- tetragonal strontium gallium niobium oxide Sr2GaNbO6 (I4/m, tetragonal): DFT-LDA (remark: doubtful) electron effective mass 1.46 m_e
- rhombohedral CaB2SiO6 (R-3, rhombohedral): GGA-PBEsol lowest ω_opt(Γ) (< 0 if imaginary) 189.8 cm-1
- tetragonal Ca-Y-Ni compound CaYNi2 (P4/mmm, tetragonal): HSE N(E) within ~0.2 eV of EF 0.486 states/eV per atom, ⟨vF⟩ 5.229 10⁵ m/s
- HfWN2 (P-6m2): r²SCAN average volume per atom 12.5 A^3/atom
- trigonal ordered Sc0.25Al0.75N (P3m1, trigonal): GW (G0W0 from LDA) calculated minimum direct band gap 4.432 eV
- rhombohedral Mg3CdTeS3 (R3m, rhombohedral): r²SCAN calculated VBM–CBM gap 2.10 eV
- hexagonal rubidium potassium sodium antimonide RbKNaSb (P6_3mc, hexagonal): HSE calculated VBM–CBM gap 0.86 eV
- cubic barium aluminum oxide Ba3AlO (Pm-3m, cubic): vdW-DF-C09 average volume per atom 31.5 A^3/atom
- orthorhombic HfGeO4 (C222_1, orthorhombic): MGGAC electron effective mass 0.70 m_e
- cubic V-Cu compound VCu3 (Pm-3m, cubic), on the lattice of VIr3: r²SCAN+SOC net magnetic moment μ 0.86 μ_B/atom
- hexagonal Na3Sb, at 8 GPa: HSE average volume per atom 23.0 A^3/atom; vs expt.: Na3Sb (P63/mmc) at ambient pressure: volume 29.48 Å³/atom (diffraction)
- trigonal lead silver selenide PbAg2Se2 (P-3m1, trigonal): GGA-PBEsol (remark: doubtful: the gap is so narrow that the bands may be inverted) hole effective mass (harmonic mean over directions) 0.682 m_e